DFT results

| compound | symmetry | system | measured | theory | remark | result |
|---|---|---|---|---|---|---|
| Mn2FeNi3 | #65 | - | - | LDA | - | formation energy 0.03 eV/atom |
| Ge15Si | #6 | -4.5% [010] uniaxial strain, lateral dimensions fixed | - | MACE-MPA-0 (machine-learned potential) | - | energy relative to the unstrained cell 21.79 meV/atom; uniaxial stress, positive in tension -6.876 GPa |
| Ta2Re2S7Se | #156 | - | - | PBE+D3(BJ) | - | formation energy -0.76 eV/atom |
| InGaAlP3 | #156 | - | - | LAK | - | formation energy -0.57 eV/atom |
| YSi2VO8 | #119 | - | - | SevenNet-l3i5 (machine-learned potential) | - | volume 11.1 Å³/atom |
| ZrNi3 | #221 | - | ZrNi3 (P63/mmc): volume 13.13 Å³/atom (diffraction) | LDA | - | volume 12.2 Å³/atom |
| Ge3N4 | P31c | -2.4% biaxial strain in the (0001) plane | - | HSE06@PBE | - | theoretical band gap 3.89 eV |
| HfZrTi2Si4 | #6 | - | - | vdW-DF2 | - | density of states within about 0.2 eV of the Fermi level 0.285 states/eV per atom |
| Ba2SmCu3O7 | #47 | under biaxial strain of -3% in the (001) plane | - | PBEsol | - | theoretical band gap 0.00 eV |
| Sr2Y2CP2 | P-6m2 | +3% uniaxial strain along [1-100], other dimensions held | - | PBEsol | - | density of states within about 0.2 eV of the Fermi level 0.178 states/eV per atom; energy relative to the unstrained cell 6.377 meV/atom; uniaxial stress, positive in tension 2.707 GPa |
| HfTiWN3 | P3m1 | - | - | PBEsol | - | formation energy -1.31 eV/atom |
| C15 KBi2 | - | - | - | PET-OMAD-S (machine-learned potential) | - | volume 35.1 Å³/atom |
| Sr2Pd2In | #15 | under biaxial strain of +1.5% in the (100) plane | unstrained Sr2Pd2In (C2/c): volume 25.54 Å³/atom (diffraction) | SevenNet-0 (machine-learned potential) | - | volume 26.7 Å³/atom |
| RuGe | #198 | lattice fixed to that of NiGe | - | PBEsol | - | mean distance to the nearest neighbour 2.399 Å; mean distance from the Ru site to its 13 nearest neighbours 2.665 Å |
| Al2TeS | #166 | - | - | PET-OMat-S (machine-learned potential) | without LO-TO splitting | highest zone-center phonon 265 cm-1 |
| Ga3Al3As5Sb | #8 | under biaxial strain of -1% in the (001) plane | - | MACE-MPA-0+D3(BJ) (machine-learned potential) | - | energy relative to the unstrained cell 2.293 meV/atom; mean in-plane stress, positive in tension -1.574 GPa |